First-principles data

We ran DFT (PBE) on Pt₂GeSi(100) surface (space group Pmma) (d_slab = 5.0 Å) and found that its vacuum work function is 4.75 eV. When SnGeSi₄(010) surface (space group Imm2) (12.0-Å-thick slab passivated with hydrogen) is calculated with WC, the theoretical energy gap is 0.40 eV. When alpha-WP₂(110) surface (d_slab = 8.7 Å) is calculated with DFT (PBEsol), the vacuum work function is 4.95 eV. We ran r²SCAN+D3(BJ) on Bi₃SbTe₆ (space group Cm) and found that its average spacing between neighboring layers is 10.44 Å. When Mo2GeSi3 (space group Amm2) is calculated with PW91 (remark: doubtful), the density of states within about 0.2 eV of the Fermi energy is 0.092 states/eV per atom. When W₂SSeTe₂ (space group P3m1) is calculated with rev-vdW-DF2, the theoretical widest band gap in the vicinity of the Fermi level is 0.628 eV and the theoretical HOMO-LUMO energy gap ΔEHL is 0.628 eV. When AgInTe₂ (space group R3m) is calculated with WC, the atomic volume is 34.0 Å^3/atom. When AgInTe2 (I-42d) is measured, the volume is 33.02 Å³/atom (diffraction). When K₂NiAs₂ (space group Cmcm) is calculated with DFT (PBE) (remark: doubtful: the gap is so narrow that the bands may be crossed or inverted), the theoretical energy gap is 0.04 eV.